First-principles data

GGA-PBEsol run on In2AsP (Pmn21) finished: energy difference ΔE with respect to the Cm ordered configuration = -0.988 meV per atom
CHGNet 0.3.0 (machine-learned potential) run on A15 V₃Sn, -1% biaxial strain in the (111) plane finished: V/N = 15.2 Å³ per atom; vs lab value: unstrained V3Sn (Pm-3n): volume = 15.35 Å³/atom (diffraction)
N12 run on Fe₂Co₂Al₃Si (P4/mmm), P4/mmm order with 17% unlike pairs finished: electronic density of states near the Fermi level (within about 0.4 eV) = 0.822 states/eV per atom, spin polarization ratio near the Fermi energy = -25.39 %, largest local magnetic moment (spin contribution) = 0.359 Bohr magnetons
r²SCAN run on wolframite-type InVO4 (P2/c), +1% biaxial strain in the (100) plane finished: largest In–ligand distance in the first coordination shell = 2.300 Å, out-of-plane strain ε_⊥ for the (100) orientation = -0.954 %
r²SCAN run on ordered Cs₀.₅Na₀.₅BiTi₂O₆ (Amm2) (remark: doubtful) finished: hole effective mass (harmonic mean over directions) = 1.513 m_0
r²SCAN run on Nb3S5 (P1) finished: unit-cell parameter a = 5.833 Å, unit-cell parameter b = 7.143 Å, c-axis lattice parameter = 7.913 Å, ρ = 4.961 g/cm³, average nearest-neighbor distance = 2.441 Å
HSE run on Hf₃Al (Pm3̄n) finished: VRH Poisson's ratio = 0.266, longitudinal sound speed in the polycrystalline material = 4.070 km/s, v_t (polycrystal) = 2.297 km/s, elastic Debye temperature θ_D = 276.4 K
HSE12 run on K₂HgGeSe₄ (I4̄2m) finished: theoretical band gap E_g = 2.84 eV
r²SCAN run on CsYbSe₂ (P6₃/mmc) finished: CBM effective mass = 0.46 m_0
GGA-PBEsol run on In₄N₂AsSb (P4̄m2), +1.5% uniaxial strain along [100] finished: electronic density of states near the Fermi level (within about 0.2 eV) = 0.259 states/eV per atom, strain-induced change in total energy = 1.123 meV per atom, uniaxial stress σ (positive in tension) = 1.083 GPa
optB88-vdW run on Nb₃GaN (Cmcm) finished: electronic density of states near the Fermi level (within about 0.2 eV) = 0.486 states/eV per atom
GGA-PBEsol run on NiPt3 (Pm-3m), on the lattice of NiCd3 (remark: doubtful) finished: magnetic moment per atom = 0.41 μ_B/atom
TPSSh run on CaSnO₃ (R3̄) finished: theoretical E_g^dir = 4.555 eV
MS0 run on NiCu₂Sn₄ (R3̄m) (remark: doubtful: it includes the strain energy of another functional's geometry) finished: formation energy per atom = -0.11 eV atom⁻¹
GGA-PBEsol run on Pb₄CdSe₂Te₃ (I4mm) (remark: doubtful: the gap is so narrow that the bands may be inverted) finished: hole effective mass (harmonic mean over directions) = 0.278 m_0
PET-MAD-S 1.6 (machine-learned potential) run on Bi2O2Se (I4/mmm), -0.75% uniaxial strain along [100] finished: V/N = 18.5 Å³ per atom; vs lab value: unstrained Bi2O2Se (I4/mmm): volume = 18.49 Å³/atom (diffraction)
TM run on BaSrInVO₆ (F4̄3m) finished: CBM effective mass = 2.13 m_0
PET-MAD-S 1.6 (machine-learned potential) run on ordered FrBr₀.₂Cl₀.₂I₀.₆ (P1), Cm order with 42% unlike pairs finished: ΔE relative to the Cm ordered structure (37% unlike pairs) = -0.872 meV per atom
HSE run on MgTiCl₆ (R3̄) finished: V/N = 23.2 Å³ per atom
vdW-DF-cx run on FePSe (P2₁/c), -0.75% uniaxial strain along [001] finished: theoretical E_g^dir = 0.672 eV
SCAN+rVV10 run on Bi₈Te₃ (R3̄m), -2% uniaxial strain along [0001] finished: V/N = 33.8 Å³ per atom
HSE06+D3 run on Hf₂TiSe₆ (C2/m), +1% uniaxial strain along [010] finished: theoretical band gap E_g = 0.68 eV
GGA-PBEsol run on ordered Ba₀.₅Sr₀.₅Cd₂O₃ (C2/m) finished: mean distance d_avg of the 6 nearest atoms from the Cd site = 2.400 Å
GGA-PBEsol run on La₂Pd₂Sn (P4/mbm), on the lattice of U2Pd2Sn finished: electronic density of states near the Fermi level (within about 0.2 eV) = 0.613 states/eV per atom
AM05 run on AlAgF₆ (R3̄), -1% uniaxial strain along [0001] finished: strain-induced change in total energy = 0.151 meV per atom, uniaxial stress σ (positive in tension) = -0.446 GPa
r²SCAN run on ZrMnPt₂ (Pmmm), -1% biaxial strain in the (001) plane (remark: not the ground state) finished: magnetic moment per atom = 0.00 μ_B/atom
rSCAN run on AsF₃ (P6₃/mmc) finished: hole effective mass (harmonic mean over directions) = 1.386 m_0
HSE06+D3 run on GeCl₂Br₂ (C2/c) finished: unit-cell parameter a = 12.17 Å, unit-cell parameter b = 5.801 Å, c-axis lattice parameter = 11.43 Å, ρ = 2.812 g/cm³, average nearest-neighbor distance = 2.179 Å, angle between the a and c axes of the conventional cell = 117.3 deg
rigid-ion Morse (force field) run on TiSn2O6 (P312) finished: V/N = 11.4 Å³ per atom
HSE run on Pb₂KCuS₂F₂ (P4̄m2) finished: CBM effective mass = 0.47 m_0
DFT-LDA run on Ag₃TaSSe₃ (R3m), +2% biaxial strain in the (11-20) plane, other dimensions held finished: theoretical band gap E_g = 1.21 eV
DFT-LDA run on ScCu₂Zn (Pm3̄m) (remark: doubtful: it includes the strain energy of another functional's geometry) finished: energy difference ΔE with respect to the Fm3̄m ordered configuration = 71.08 meV per atom